ferroelectric NaNO₂ by DFT (LDA) => average volume per atom 12.0 A^3/atom [experiment: volume 13.92 Å³/atom (diffraction)]
LaCo₂Si (No. 166) by PW91 => enthalpy of formation -0.51 eV/atom
InAu₃O₂ (No. 51) by SCAN => density of states within about 0.4 eV of the Fermi energy 0.174 states/eV per atom
Mg₅S₄Se (No. 119) by DFT (PBEsol) => average volume per atom 23.2 A^3/atom